Calculated properties

Q: What does the study of doping limits (r2SCAN, against HSE06's band edges) give for Sr2GaSbO6 (I4/m)?
A: The n-type doping limit below the conduction-band bottom is -0.20 eV and the p-type doping limit above the valence-band top is 1.52 eV.

Task: estimate the r2SCAN+rVV10 result for BaHfP2O8 (No. 12).
Answer: volume 14.6 Å³/atom

Q: What does the study of adsorption in HSE06+D4 (starting from r2SCAN's structures) give for B20 RuGe(210) (No. 198)?
A: The adsorption energy of O by HSE06+D4 is 0.37 eV, the adsorption energy of S by HSE06+D4 is -1.89 eV and the adsorption energy of O less that of S by HSE06+D4 is 2.257 eV.

Task: estimate the r2SCAN+rVV10 result for ZrLaSbO6 (No. 149).
Answer: bulk modulus 140 GPa

Q: What does r²SCAN give for Ho6WO12 (R-3)?
A: The bulk modulus is 164 GPa.

Q: What does a hydrogen-like model (on r2SCAN+rVV10's band mass) give for P on In's site in In4As3P (Pmm2) (remark: a hydrogen-like estimate)?
A: The defect's donor level by DD-RSH-CAM, below the conduction-band bottom is 0.00 eV and the defect's deepest level by DD-RSH-CAM, from the nearer band edge is 0.02 eV.

Task: estimate the r²SCAN result for SnPdLa (No. 194).
Answer: shear modulus 17 GPa and Young's modulus 48 GPa

Q: What does r²SCAN give for ordered Ba0.5Ca0.5O(103) (No. 62)?
A: The surface energy is 0.86 J/m2.

Task: estimate the r²SCAN result for clinoenstatite (MgSiO3) (P21/c).
Answer: static dielectric constant 6.9
In experiments on MgSiO3 (P21/c), the static permittivity is 6 (clinoenstatite).

Task: estimate the r2SCAN+rVV10 result for Nb6Mg3O11 (No. 164).
Answer: formation energy -2.73 eV/atom

Task: estimate the PBEsol result for Zn2Ag9Sr (No. 141).
Answer: formation energy -0.12 eV/atom

Q: What does r²SCAN give for Y3BBr3 (No. 214)?
A: The shear modulus is 32 GPa and the Young's modulus is 79 GPa.

Q: What does r²SCAN give for ordered CoGa0.5Al0.5 (No. 123)?
A: The volume is 11.5 Å³/atom.

Task: estimate the r²SCAN result for the (11-22) surface of Ti3Nb2Ga3 (P63/mcm).
Answer: work function 3.96 eV

Q: What does r²SCAN give for the (211) surface of CaPb15Te16 (Im-3m)?
A: The surface energy is 0.33 J/m2.

Q: What does r²SCAN give for the (210) surface of NdMgCu4 (F-43m)?
A: The surface energy is 1.39 J/m2.

Task: estimate the r²SCAN result for Mn5Si (C2/m) (remark: 71% if the elements aren't told apart).
Answer: share of the equilibrium shape on its main form of face 36 %

Q: What does r2SCAN+U give for ScVO3 (Ibca)?
A: The overpotential of oxygen evolution is 1.40 V, the free energy of the step from OH to O is 0.29 eV and the free energy of adsorbed OH is 0.50 eV.

Q: What does r2SCAN+rVV10 give for Gd5N (R-3m)?
A: The shear modulus is 21 GPa and the Young's modulus is 56 GPa.

Q: What does r2SCAN+rVV10 give for InZnAgTe3(510) (No. 20)?
A: The surface energy is 0.47 J/m2.

Q: What does r²SCAN give for Mo3Nb4Ti (No. 47)?
A: The shear modulus is 57 GPa and the Young's modulus is 157 GPa.

Task: estimate the r2SCAN+rVV10 result for Cd3CaSe4 (No. 215).
Answer: density 4.81 g/cm³, energy above competing phases 111 meV/atom and cohesive energy 3.14 eV/atom

Q: What does HSE06 give for tetragonal Pb2CsCl5 (No. 140)?
A: The calculated least direct gap is 4.95 eV and the calculated band gap with spin-orbit coupling is 4.04 eV.
In experiments on it, the optical gap is 4.46 eV (powder, diffuse reflectance onset).

Task: estimate the DD-r2SCANH with spin-orbit coupling result for BeAg2GeSe4 (No. 82).
Answer: calculated band gap 1.82 eV